Calculated properties

crystal & symmetry & case & functional & remark & result & measured \\
\hline
rock-salt indium monoantimonide & - & at 1 GPa & r2SCAN & - & DOS within ~0.2 eV of E$_F$ 0.595 states/eV per atom; mean Fermi speed 9.919 10⁵ m/s & - \\
Ti3MoAl2 & P4/mmm & - & PBEsol & - & E$_{form}$ -0.35 eV/atom & - \\
trigonal IrNi$_3$Ge$_2$ & #156 & - & PBEsol & - & density 11.53 g cm⁻³; average nearest-neighbor distance 2.387 Å; lattice parameter a 4.038 Å; cell length c 10.47 Å; average distance from the Ir site to the atoms in its nearest-neighbour shell 2.595 Å & - \\
monoclinic Co$_2$Cu$_4$Al$_5$In$_3$ & #5 & - & PBEsol & - & DOS within ~0.4 eV of E$_F$ 0.355 states/eV per atom & - \\
Ti2PtAl3 & Cmmm & - & PET-OMat-S (machine-learned potential) & - & K$_0$ 128 GPa & - \\
hexagonal Y$_3$CuAg$_2$Ga$_3$ & #189 & - & PET-MAD-S 1.6 (machine-learned potential) & - & E$_{form}$ -0.52 eV/atom & - \\
trigonal MoPt$_3$Se$_5$Te$_3$ & #156 & - & r2SCAN+rVV10 & - & atomic volume 23.1 Å³ per atom & - \\
InSbSe3 & P3m1 & - & rVV10 & doubtful & average electron effective mass 0.27 m_e & - \\
rhombohedral In$_2$Ga$_3$N$_4$Sb & #160 & - & PBEsol & - & atomic volume 16.0 Å³ per atom & - \\
Al2SeSCl2 & Pm & - & r2SCAN+D3(BJ) & - & theoretical direct band gap 4.160 eV & - \\
rock-salt vanadium(IV) carbide & #225 & - & MS1 & - & atomic volume 8.9 Å³ per atom & volume 9.14 Å³/atom (diffraction) \\
trigonal Sr$_2$LaFe$_3$O$_9$ & #164 & -0.5% biaxial strain in the (0001) plane & PBEsol & - & atomic volume 10.9 Å³ per atom & - \\